{"compound": "rhombohedral ZrBr", "space_group": "R-3m", "system": "2D sheet, 1 layer thick", "method": "rev-vdW-DF2", "cleavage energy [J/m^2]": 0.3}
{"compound": "NiAs-type NiBi(10-10) surface", "space_group": "P63/mmc", "system": "slab thickness = 10.7 Å", "method": "GGA-PBE", "remark": "doubtful: the k-mesh, or the interpolation on it, may be too coarse", "near-Fermi-level density of states (DOS, window half-width ≈ 0.2 eV) [states/eV per atom]": 0.687}
{"compound": "Hf3NbS8", "system": "2D sheet", "method": "GGA-PBE", "highest zone-center phonon frequency of the computed cell [cm-1]": 365.7}
{"compound": "cubic CsRbSCl6", "space_group": "F-43m", "system": "S-site Se, 1 out of 4", "method": "PBE+D3(BJ)", "remark": "doubtful: it includes the strain energy of another functional's geometry", "substitutional energy [eV]": -1.0}
{"compound": "α-Ga2O3(0001) surface", "space_group": "R-3c", "system": "slab thickness = 6.7 Å", "method": "GGA-PBEsol", "ionization potential (IP) [eV]": 7.2}
{"compound": "rutile TiO2", "method": "LAK", "calculated smallest direct gap [eV]": 2.391, "experiment": "smallest direct gap 3.2 eV (rutile)"}
{"compound": "monoclinic ThTe3", "space_group": "P21/m", "system": "2D sheet, 1 layer thick", "method": "rVV10", "remark": "doubtful", "effective mass of electrons [mₑ]": 0.28}
{"compound": "zinc blende AlSb", "method": "PBE+D3", "calculated energy gap [eV]": 1.2, "experiment": "band gap 1.6 eV (300 K)"}
{"compound": "trigonal InAlN2", "space_group": "P3m1", "system": "neutral N monovacancy (next to 4 In), 32 atoms per supercell", "method": "GGA-PBEsol", "mean outward relaxation of the nearest neighbours around the defect [Å]": -0.082, "max. displacement of host atoms [Å]": 0.142}
{"compound": "tetragonal Ba2YCu3O8", "space_group": "P4/mmm", "method": "GGA-PBE", "unit-cell edge length a [Å]": 3.914, "cell parameter along the c axis [Å]": 11.61}
{"compound": "rhombohedral CrCl3", "system": "2D sheet, 2-layer", "method": "DFT-LDA", "max. atomic spin moment ms [μB]": 3.124}
{"compound": "rhombohedral In5P2As3(11-20) surface", "space_group": "R3m", "system": "slab thickness = 8.5 Å", "method": "GGA-PBEsol", "electron affinity [eV]": 4.0}
{"compound": "HfMoN2", "space_group": "P-6m2", "system": "(11-20) surface, 5.9 Å film", "method": "GGA-PBEsol", "γ_surf [J/m^2]": 2.5}
{"compound": "KPd2O3", "space_group": "R-3m", "method": "r2SCAN meta-GGA", "calculated largest energy gap near the Fermi level [eV]": 0.642, "calculated electronic gap between occupied and empty levels [eV]": 0.642}
{"compound": "InI", "space_group": "Cmcm", "system": "sheet, 1 layer", "method": "GGA-PBEsol", "electron affinity [eV]": 2.7}
{"compound": "Ag3Br2I", "space_group": "I4/mmm", "method": "GGA-PBEsol", "bulk elastic modulus [GPa]": 50}
{"compound": "orthorhombic WMo3(110) surface", "space_group": "Cmme", "system": "slab thickness = 6.5 Å", "method": "GGA-PBE", "work function Φ [eV]": 4.2}
{"compound": "β-Ag2Te", "space_group": "P21/c", "method": "r2SCAN meta-GGA", "unit-cell edge length a [Å]": 7.992, "lattice parameter b [Å]": 4.497, "cell parameter along the c axis [Å]": 9.054, "experiment": "a = 8.162, b = 4.467, c = 8.973 Å (monoclinic beta phase, P21/c setting, on the paper's own axes)"}
{"compound": "hexagonal CdZn5", "space_group": "P-6m2", "system": "neutral Zn monovacancy (site 2 of 3), 24 atoms per supercell", "method": "r2SCAN meta-GGA", "mean outward relaxation of the nearest neighbours around the defect [Å]": -0.076, "max. displacement of host atoms [Å]": 0.261}
{"compound": "trigonal TaNbC", "space_group": "P3m1", "system": "Nb-site Cr, 1 out of 9", "method": "GGA-PBEsol", "near-Fermi-level density of states (DOS, window half-width ≈ 0.4 eV) [states/eV per atom]": 0.409}
{"compound": "B2 RuAl(110) surface", "system": "slab thickness = 10.5 Å", "method": "GGA-PBE", "near-Fermi-level density of states (DOS, window half-width ≈ 0.2 eV) [states/eV per atom]": 0.970}
{"compound": "orthorhombic NbMnP", "space_group": "Pnma", "method": "r2SCAN meta-GGA", "magnetic moment [μB per atom]": 0.5}
{"compound": "cubic Laves phase CaPt2", "system": "neutral B interstitial defect, Ca-rich limit, 24-atom supercell", "method": "GGA-PBEsol", "remark": "doubtful: it includes the strain energy of another functional's geometry", "defect formation energy [eV]": 1.4}
{"compound": "Pt2GeSi", "system": "(100) film, about 8 Å thick ({110} on the underlying tetragonal axes), with Ta for the outermost Ge", "method": "PW91", "work function Φ [eV]": 4.7}